Computed values

Q: What does DFT-PBEsol give for Cu4ZnCdSi2S4Se4 (P1)?
A: The average electron effective mass is 0.13 m_0.

Q: What does DFT-PBEsol give for DyLi2Pb (Fm-3m) (using the DyPd2Pb cell parameters) (remark: doubtful)?
A: The electronic density of states near the Fermi level (within about 0.2 eV) is 1.898 states/eV per atom.

Task: estimate the mBJ result for K2SnAs2 (Ibam).
Answer: hole effective mass (harmonic mean over directions) 1.750 m_0

Q: What does hybrid DFT (HSE06) give for B20 chromium monogermanide (tetrahedral magnetic structure)?
A: The electronic density of states near the Fermi level (within about 0.2 eV) is 0.363 states/eV per atom and the highest spin magnetic moment among all atomic sites is 2.590 Bohr magnetons.

Task: estimate the OFR2 result for Pb2MgSeTe2 (I4/mmm) (using the Pb2CdSeTe2 cell parameters).
Answer: theoretical energy gap 0.92 eV

Task: estimate the DFT (r2SCAN) result for LiScRhPt (F-43m).
Answer: electronic density of states near the Fermi level (within about 0.2 eV) 0.310 states/eV per atom, average Fermi velocity 8.233 10⁵ m/s, Hill shear modulus 44.73 GPa, Hill Young's modulus EH 120.5 GPa, C11 172.7 GPa and C12 111.1 GPa

Q: What does r2SCAN+rVV10+SOC give for Ba2Cu2Cd2Te5 (P1) (at p = 1 GPa)?
A: The theoretical minimum direct band gap is 1.170 eV.

Q: What does DFT-PBEsol give for Tl5CuO2Te (P4/mmm)?
A: The mean atomic volume is 27.2 Å³/atom.

Task: estimate the DFT (r2SCAN) result for MnNi2Zn (R-3m) (remark: not the ground state).
Answer: electronic density of states near the Fermi level (within about 0.4 eV) 0.538 states/eV per atom and highest spin magnetic moment among all atomic sites 3.800 Bohr magnetons

Task: estimate the hybrid DFT (HSE06) result for KLaHfTiO6 (F-43m).
Answer: theoretical minimum direct band gap 3.924 eV

Q: What does hybrid DFT (HSE06) give for Cd5Hg2STe6 (Cm) (-2.4% biaxial strain in the (001) plane)?
A: The mean atomic volume is 33.1 Å³/atom.

Task: estimate the DFT (r2SCAN) result for Zr3O (P6322) (at 5 GPa).
Answer: electronic density of states near the Fermi level (within about 0.2 eV) 0.596 states/eV per atom

As measured, unstrained Ru (P63/mmc) has a band gap of 0 eV (a metal, no gap).
Task: estimate the GW (G0W0 from PBEsol) result for hcp Ru (P63/mmc) (+1.6% biaxial strain in the (0001) plane).
Answer: theoretical energy gap 0.00 eV

When ZnTe (F-43m) at ambient pressure is measured, the electron mass is 0.13 m_e.
Q: What does DFT (r2SCAN) give for ZnTe (zinc telluride) (P6422) (at p = 8 GPa)?
A: The average electron effective mass is 0.24 m_0.

Q: What does MACE-MPA-0 (machine-learned potential) give for Pt8Cu (I4/mmm)?
A: The lowest optical-branch frequency at the BZ center (negative for an imaginary mode) is 77.63 cm⁻¹.

Q: What does GLLB-SC give for Ca2BiNbO6 (C2/m) (uniaxial strain ε = -1% along [010])?
A: The hole effective mass (harmonic mean over directions) is 0.632 m_0.